HfZr₂CN₂ (P3m1), +2.4% axial strain along [0001] at fixed cross-section by PBEsol => density of states within about 0.2 eV of the Fermi energy 0.287 states/eV per atom, energy difference ΔE with respect to the unstrained lattice 9.423 meV atom⁻¹, uniaxial stress σ (positive in tension) 10.50 GPa
ScHf4N5 (I4/m), -1% uniaxial strain along [110] by PBEsol => density of states within about 0.2 eV of the Fermi energy 0.254 states/eV per atom, energy difference ΔE with respect to the unstrained lattice 1.646 meV atom⁻¹, uniaxial stress σ (positive in tension) -4.723 GPa
CuGe₃Te₄ (Cmmm), pressurized to 6 GPa by PBE => density of states within about 0.2 eV of the Fermi energy 0.365 states/eV per atom
Au₂PbP₂ (Cmcm) by PBE => density of states within about 0.2 eV of the Fermi energy 0.333 states/eV per atom
PtIrGeSi (Pmn21), -1% uniaxial strain along [010] by r²SCAN+rVV10 => density of states within about 0.2 eV of the Fermi energy 0.129 states/eV per atom
WTaS₃Se (P3m1) by WC => density of states within about 0.2 eV of the Fermi energy 0.433 states/eV per atom
WReS₂Se₂ (P3m1) by vdW-DF-cx => density of states within about 0.2 eV of the Fermi energy 0.495 states/eV per atom
PbOsPAs (P3m1) by PBEsol => density of states within about 0.2 eV of the Fermi energy 0.626 states/eV per atom, average Fermi velocity 4.651 10⁵ m/s
L10 NiCu (P4/mmm) by r²SCAN (remark: doubtful) => density of states within about 0.2 eV of the Fermi energy 1.017 states/eV per atom
Co₂Pt₃PdNi₂ (Pmm2), under biaxial strain of -3% in the (100) plane by optB88-vdW => density of states within about 0.2 eV of the Fermi energy 1.508 states/eV per atom, spin polarization around the Fermi energy -66.95 %, maximum site-projected spin moment 1.842 Bohr magnetons
NiB (Cmcm), +1.5% uniaxial strain along [001], other dimensions held by LDA => density of states within about 0.2 eV of the Fermi energy 0.279 states/eV per atom, average Fermi velocity 4.873 10⁵ m/s, energy difference ΔE with respect to the unstrained lattice 2.259 meV atom⁻¹, uniaxial stress σ (positive in tension) 6.575 GPa
cubic SrNbO₃, +0.8% [111] uniaxial strain by PBE (remark: doubtful) => density of states within about 0.2 eV of the Fermi energy 0.238 states/eV per atom
CdCuO₂ (P3m1), +2.4% [0001] uniaxial strain by RPBE+D3 => density of states within about 0.2 eV of the Fermi energy 0.626 states/eV per atom, spin polarization around the Fermi energy -35.03 %, maximum site-projected spin moment 0.489 Bohr magnetons
Co3Sn2S2 (R-3m), -2% biaxial strain in the (11-20) plane by PBEsol => density of states within about 0.2 eV of the Fermi energy 0.476 states/eV per atom, spin polarization around the Fermi energy 31.58 %, maximum site-projected spin moment 0.342 Bohr magnetons, energy difference ΔE with respect to the unstrained lattice 9.370 meV atom⁻¹, average in-plane stress (σxx + σyy)/2 (tensile > 0) -4.951 GPa [experiment: unstrained Co3Sn2S2 (rhombohedral shandite, R-3m): ordered moment = 0.28 μB (single crystal, for Co, 8 K, elastic neutron scattering)]
Ta₂AsP (P-6m2) by r²SCAN => density of states within about 0.2 eV of the Fermi energy 0.149 states/eV per atom
Sr₂LaTaAs₄ (C2/m), +1% axial strain along [010] at fixed cross-section by r²SCAN => density of states within about 0.2 eV of the Fermi energy 0.152 states/eV per atom
In₂Ag₃Sn₂ (C2/m), applied [100]–[010] shear of +2.25% by PW91 => density of states within about 0.2 eV of the Fermi energy 0.344 states/eV per atom, energy difference ΔE with respect to the unstrained lattice 0.077 meV atom⁻¹, stress in shear 0.124 GPa
ZrTi₄N₅ (Immm) by PBE => density of states within about 0.2 eV of the Fermi energy 0.401 states/eV per atom
AgGaO2 (P4/mmm) by LDA (remark: doubtful) => density of states within about 0.2 eV of the Fermi energy 0.189 states/eV per atom
Ge₂Al₂Te₅ (P-3m1), under biaxial strain of -1.2% in the (0001) plane by PW91 (remark: doubtful) => density of states within about 0.2 eV of the Fermi energy 0.141 states/eV per atom
Li₂AuP (P6₃/mmc) by LDA => density of states within about 0.2 eV of the Fermi energy 0.078 states/eV per atom
NiSi₂ (nickel disilicide) (Fm-3m), pressurized to 16 GPa by r²SCAN => density of states within about 0.2 eV of the Fermi energy 0.254 states/eV per atom, average Fermi velocity 6.226 10⁵ m/s
CdSiTe₂ (P-6m2) by rev-vdW-DF2 (remark: doubtful) => density of states within about 0.2 eV of the Fermi energy 0.106 states/eV per atom
WHf₃Si₄ (Pmm2), with the lattice vectors of WTi₃Si₄ by PBE => density of states within about 0.2 eV of the Fermi energy 0.423 states/eV per atom
hcp nickel by SCAN => density of states within about 0.2 eV of the Fermi energy 1.073 states/eV per atom, average Fermi velocity 3.619 10⁵ m/s, spin polarization around the Fermi energy -73.73 %, maximum site-projected spin moment 0.735 Bohr magnetons, ΔE vs. FCC 40.48 meV atom⁻¹ [experiment: Ni (Fm-3m): ordered moment = 0.62 μB (for Ni, neutron scattering)]
HfNbN₂ (I4₁/amd), with the lattice vectors of TiNbN₂ by PBE => density of states within about 0.2 eV of the Fermi energy 0.392 states/eV per atom
Li₃Zn (Fm-3m) by vdW-DF2 => density of states within about 0.2 eV of the Fermi energy 0.451 states/eV per atom, average Fermi velocity 7.488 10⁵ m/s, shear modulus (VRH average) 8.04 GPa, Young's modulus E in the Hill approximation 21.74 GPa, c11 27.65 GPa, c12 22.80 GPa
AgSb₂Au (Cmmm), pressurized to 1.5 GPa by LDA => density of states within about 0.2 eV of the Fermi energy 0.385 states/eV per atom, average Fermi velocity 12.23 10⁵ m/s
Ta₆AuAg (Pm-3) by WC => density of states within about 0.2 eV of the Fermi energy 1.385 states/eV per atom
WAg (Pm-3m), pressurized to 4 GPa by r²SCAN => density of states within about 0.2 eV of the Fermi energy 1.151 states/eV per atom, average Fermi velocity 3.995 10⁵ m/s
bct Sn (I4/mmm) by PBEsol+SOC => density of states within about 0.2 eV of the Fermi energy 0.515 states/eV per atom, average Fermi velocity 15.31 10⁵ m/s
rutile tungsten dioxide (P4₂/mnm) by PBEsol => density of states within about 0.2 eV of the Fermi energy 0.287 states/eV per atom